Computed values

crystal; symmetry; method; remark; result; experiment
orthorhombic KGe₃As₃; Pnma, orthorhombic; r²SCAN+rVV10; -; "maximum phonon wavenumber 295 1/cm; mean vibrational frequency 159 1/cm; Debye temperature from the first moment of the phonon density of states 304 K; width of the largest phonon bandgap 18 1/cm; ZPVE 29.5 meV/atom; mass-specific isochoric heat capacity at 298 K 0.342 J/(g K)"; -
ScTiSbO6; P-31c; DFT (r2SCAN); -; "maximum phonon wavenumber 746 1/cm; maximum ω_LO(Γ) 746 1/cm; mean vibrational frequency 390 1/cm; Debye temperature from the first moment of the phonon density of states 749 K; width of the largest phonon bandgap 11 1/cm; ZPVE 72.6 meV/atom"; -
monoclinic RbAg(NO₃)₂; P2₁/c, monoclinic; DFT (r2SCAN); -; "maximum phonon wavenumber 1490 1/cm; maximum ω_LO(Γ) 1490 1/cm; mean vibrational frequency 474 1/cm; Debye temperature from the first moment of the phonon density of states 910 K; width of the largest phonon bandgap 487 1/cm; ZPVE 88.2 meV/atom"; -
InSbSe4; P2/m; r²SCAN+rVV10; may be too low, without LO-TO splitting; maximum phonon wavenumber 252 1/cm; -
orthorhombic InCrSe₃; Pnma, orthorhombic; r²SCAN+rVV10; -; "maximum phonon wavenumber 280 1/cm; maximum ω_LO(Γ) 279 1/cm; mean vibrational frequency 159 1/cm; Debye temperature from the first moment of the phonon density of states 305 K; width of the largest phonon bandgap 30 1/cm; ZPVE 29.6 meV/atom"; -
Zr(SeO3)2; P21/c; DFT (r2SCAN); -; "maximum phonon wavenumber 930 1/cm; mean vibrational frequency 361 1/cm; Debye temperature from the first moment of the phonon density of states 692 K; width of the largest phonon bandgap 149 1/cm; ZPVE 67.1 meV/atom; mass-specific isochoric heat capacity at 298 K 0.492 J/(g K)"; -
6H-perovskite Ba₃ZnRu₂O₉; -; DFT (r2SCAN); -; "maximum phonon wavenumber 758 1/cm; mean vibrational frequency 296 1/cm; Debye temperature from the first moment of the phonon density of states 568 K; width of the largest phonon bandgap 22 1/cm; ZPVE 55.1 meV/atom; mass-specific isochoric heat capacity at 298 K 0.372 J/(g K)"; Debye temperature = 390 K (polycrystal, calorimetric, heat capacity)
orthorhombic BiIn₂Se₄I; Pnma, orthorhombic; r²SCAN+rVV10; -; "maximum phonon wavenumber 225 1/cm; maximum ω_LO(Γ) 225 1/cm; mean vibrational frequency 116 1/cm; Debye temperature from the first moment of the phonon density of states 222 K; width of the largest phonon bandgap 0 1/cm; ZPVE 21.5 meV/atom"; -
tetragonal SrCo₂V₂O₈; I4₁cd, tetragonal; r²SCAN+U; -; "maximum phonon wavenumber 927 1/cm; mean vibrational frequency 368 1/cm; Debye temperature from the first moment of the phonon density of states 706 K; width of the largest phonon bandgap 270 1/cm; ZPVE 68.4 meV/atom; mass-specific isochoric heat capacity at 298 K 0.563 J/(g K)"; -
monoclinic Lu₃BiO₃; C2/m, monoclinic; DFT (r2SCAN); may be too low, without LO-TO splitting; maximum phonon wavenumber 566 1/cm; -
Bi2S3; R-3c; r²SCAN+rVV10; -; "maximum phonon wavenumber 296 1/cm; mean vibrational frequency 140 1/cm; Debye temperature from the first moment of the phonon density of states 268 K; width of the largest phonon bandgap 0 1/cm; ZPVE 26.0 meV/atom; mass-specific isochoric heat capacity at 298 K 0.231 J/(g K)"; -
acetic acid (C₂H₄O₂); Pna2₁, orthorhombic; r²SCAN+rVV10; -; "maximum phonon wavenumber 3170 1/cm; maximum ω_LO(Γ) 3170 1/cm; mean vibrational frequency 1153 1/cm; Debye temperature from the first moment of the phonon density of states 2212 K; width of the largest phonon bandgap 1040 1/cm; ZPVE 214.4 meV/atom"; -
orthorhombic Ca₂BiCrO₆; Cmc2₁, orthorhombic; r²SCAN+U; -; "maximum phonon wavenumber 875 1/cm; maximum ω_LO(Γ) 875 1/cm; mean vibrational frequency 331 1/cm; Debye temperature from the first moment of the phonon density of states 635 K; width of the largest phonon bandgap 150 1/cm; ZPVE 61.6 meV/atom"; -
rhombohedral SrNi₂TeO₆; R3, rhombohedral; r²SCAN+U; -; "maximum phonon wavenumber 705 1/cm; maximum ω_LO(Γ) 703 1/cm; mean vibrational frequency 350 1/cm; Debye temperature from the first moment of the phonon density of states 672 K; width of the largest phonon bandgap 54 1/cm; ZPVE 65.1 meV/atom"; -
tetragonal YRu₂P₂; I4/mmm, tetragonal; DFT (r2SCAN); -; "maximum phonon wavenumber 415 1/cm; mean vibrational frequency 233 1/cm; Debye temperature from the first moment of the phonon density of states 447 K; width of the largest phonon bandgap 39 1/cm; ZPVE 43.3 meV/atom; mass-specific isochoric heat capacity at 298 K 0.314 J/(g K)"; -
orthorhombic BaAg₂TeSe₄; I222, orthorhombic; r²SCAN+rVV10; "has imaginary modes; may be too low, without LO-TO splitting"; maximum phonon wavenumber 195 1/cm; -